First-principles data

PBEsol gives trigonal Mg2HgS3 in P3m1 a formation energy of -1.02 eV/atom.
r2SCAN gives trigonal Al4B4P5As3 in P3m1 (remark: doubtful: it includes the strain energy of another functional's geometry) a formation energy of -0.23 eV/atom.
LDA gives tetragonal BeZnSnGeP4 in I-4 a calculated smallest direct gap of 1.210 eV.
PBE predicts that trigonal Ga2NP in P3m1 ((0001)-plane biaxial strain: -4.5%, cell clamped out of plane) has a density of states within about 0.2 eV of the Fermi level of 0.091 states/eV per atom, an energy relative to the unstrained cell of 55.93 meV/atom and a mean in-plane stress, positive in tension of -13.16 GPa.
LDA predicts that rhombohedral LaY in R-3m (pressurized to 4 GPa) has a density of states within about 0.2 eV of the Fermi level of 1.032 states/eV per atom and an enthalpy relative to the P-6m2 structure of -62.38 meV/atom.
PBEsol gives tetragonal ordered Ba0.5Sr0.5MoO3 in P4/mmm ((110)-plane biaxial strain: +2%, cell clamped out of plane) a mean in-plane stress, positive in tension of 8.290 GPa.
PET-OMAD-S+D3(BJ) (machine-learned potential) gives trigonal ordered CdS0.75Se0.25 in P3m1 a volume of 24.8 Å³/atom.
PET-OMat-S (machine-learned potential) gives trigonal TaRuCN in P3m1 a formation energy of -0.09 eV/atom.
PBE predicts that Al4NP3 in R3m has an elastic constant C13 of 51.49 GPa, an elastic constant C33 of 206.4 GPa and an elastic constant C44 of 42.20 GPa.
r2SCAN predicts that SnGe3 in P3m1 has a volume of 25.8 Å³/atom.
LDA predicts that monoclinic ordered WGe0.5Si1.5 in Cm has a calculated band gap of 0.00 eV.
SevenNet-l3i5 (machine-learned potential) gives Sr2GeSi2O8 in P4bm (remark: without LO-TO splitting) a highest zone-center phonon frequency of 1030 cm-1.
r2SCAN+D3(BJ)-ATM predicts that α-vanadium pentoxide in Pmmn (pressurized to 1 GPa) (remark: without LO-TO splitting) has a highest zone-center phonon frequency of 1040 cm-1. In experiments on V2O5 (layered V2O5 (PDF 41-1426), Pmmn) at ambient pressure, the highest zone-centre phonon is 996 cm⁻¹ (powder, operando Raman spectroscopy).
PBEsol predicts that tetragonal TiNbO4 in I-4m2 (remark: doubtful: it includes the strain energy of another functional's geometry) has an energy relative to the Pmn21 structure of 25.92 meV/atom.
r2SCAN predicts that α-WSnO4 (+2.4% biaxial strain parallel to (010)) has a mean electron effective mass of 2.06 m_e.
rev-vdW-DF2 predicts that rhombohedral PbSnS3 in R3m (+2.4% biaxial strain parallel to (0001)) has a mean in-plane stress, positive in tension of 1.417 GPa.
PET-OMat-S (machine-learned potential) predicts that HfTaC2 in P4/mmm has a volume of 11.8 Å³/atom.
PBEsol predicts that rhombohedral ordered InP0.25As0.75 in R3m (pressurized to 2 GPa) has a change in volume of -3.135 %.
SevenNet-l3i5 (machine-learned potential) gives orthorhombic ordered Ge0.5Si0.5O2 in Cmmm (+1.6% biaxial strain parallel to (001)) (remark: without LO-TO splitting) a highest zone-center phonon frequency of 822 cm-1.
r2SCAN predicts that a sheet of SnSSe (+2.4% uniaxial strain along a shortest lattice vector) has a mean distance to the nearest neighbour of 2.613 Å, a height between the outermost atoms of 3.014 Å, a shortest distance from S to its first shell of neighbours of 2.581 Å, a longest distance from S to its first shell of neighbours of 2.629 Å and a transverse strain in the plane of -0.623 %.
LDA gives rhombohedral SbAlO3 in R3m a volume of 10.9 Å³/atom.
PBE gives tetragonal SrPbGe2O6 in P4/mmm (ε_[001] = +2.25%, uniaxial) a calculated band gap of 0.00 eV.
PBEsol predicts that orthorhombic BaZnF4 (barium zinc fluoride) in Cmc2_1 (ε_[100] = +1%, uniaxial) (remark: without LO-TO splitting) has a highest zone-center phonon frequency of 471 cm-1.
SevenNet-l3i5+D3(BJ) (machine-learned potential) gives rhombohedral LiAgSbNbO6 in R3 a bulk modulus of 152 GPa.
SevenNet-0 (machine-learned potential) predicts that Sn3Ge3Si2 in P3m1 (+0.5% biaxial strain in the (11-20) plane) has a volume of 27.5 Å³/atom.
GLLB-SC predicts that hexagonal potassium antimonide has a mean electron effective mass of 0.25 m_e.
r2SCAN predicts that trigonal Ba3ZrNb2O9 in P-3m1 has a density of states within about 0.4 eV of the Fermi level of 0.236 states/eV per atom.
GFN1-xTB (tight binding) gives hexagonal LiHgC12 in P6/mmm (remark: doubtful: it relaxed to a cell whose proportions differ from the given one's by over 8%) a volume of 12.4 Å³/atom.
vdW-DF gives SnCdS2 in P4mm (at 2 GPa) (remark: doubtful) a density of states within about 0.4 eV of the Fermi level of 0.151 states/eV per atom.
r2SCAN gives hexagonal TaMoN2 in P-6 a calculated band gap of 0.00 eV.
PBEsol gives orthorhombic ordered Sn0.25Ge0.25Si0.5O2 in Cmm2 (remark: doubtful: it includes the strain energy of another functional's geometry) a formation energy of -2.16 eV/atom.
PBE predicts that a sheet of Al2BN3 (-1% biaxial strain in its plane) (remark: without LO-TO splitting) has a highest zone-center phonon frequency of 1181 cm-1.